First-principles data

Task: estimate the SevenNet-l3i5 (machine-learned potential) result for Ba₂ZrMoO₆ (Fm-3m).
Answer: volume 15 Å³ per atom

Q: What does GW (G0W0@PBEsol) give for ScGe₂SbTe₅ (P3m1)?
A: The calculated smallest direct gap is 0.579 eV.

Experiment gives InN (P63mc) a volume of 15.39 Å³/atom (diffraction).
Task: estimate the DFT-LDA result for rock-salt indium(III) nitride (Fm-3m).
Answer: volume 12 Å³ per atom

Task: estimate the GGA-PBE result for BaMgTi₂O₆ (Pmm2) (remark: doubtful).
Answer: hole mass (harmonic mean over directions) 1.600 m_e

Q: What does RPBE give for zinc-blende GaAs (F-43m) (-0.75% biaxial strain in the (001) plane)?
A: The energy relative to the unstrained cell is 0.909 meV/atom and the mean in-plane stress, positive in tension is -0.763 GPa.

Q: What does MACE-MPA-0+D3(BJ) (machine-learned potential) give for δ-gallium(II) selenide (P6₃mc) (+4.5% biaxial strain parallel to (0001))?
A: The energy relative to the unstrained cell is 30.41 meV/atom and the mean in-plane stress, positive in tension is 4.078 GPa.

Task: estimate the rev-vdW-DF2 result for a sheet of W2SeTe3 (remark: without LO-TO splitting).
Answer: top optical phonon 258 cm⁻¹

Task: estimate the PET-MAD-S 1.6 (machine-learned potential) result for ZrTa2Mo3C6 (P2/m).
Answer: volume 11 Å³ per atom

Task: estimate the optB88-vdW result for Cs₂AgScCl₆ (Fm-3m).
Answer: volume 29 Å³ per atom

When VN (Fm-3m) is measured, the plasma energy is 8.04 eV (film, 295 K, Drude-Lorentz fit to published optical spectra) and the plasma energy is 6.4 eV (film, 300 nm, spectroscopic ellipsometry).
Task: estimate the GGA-PBEsol result for WC-type VN (P-6m2).
Answer: mean Fermi velocity 2.528 10⁵ m/s, Drude plasma energy (mean over directions) 1.771 eV, Drude plasma energy (in the basal plane) 1.819 eV, Drude plasma energy (along c) 1.672 eV, resistivity times mean free path, ρλ (mean over directions) 46.86 10⁻¹⁶ Ω m² and resistivity times mean free path, ρλ (in the basal plane) 43.76 10⁻¹⁶ Ω m²

Q: What does r2SCAN meta-GGA give for Ga₂AlN₃ (P6₃mc) ([0001]–[11-20] shear strain: +3.38%)?
A: The hole mass (harmonic mean over directions) is 0.571 m_e, the energy relative to the unstrained cell is 4.060 meV/atom and the shear stress is 3.395 GPa.

Task: estimate the GGA-PBE result for Al₂NP (P-4m2).
Answer: bulk modulus 119 GPa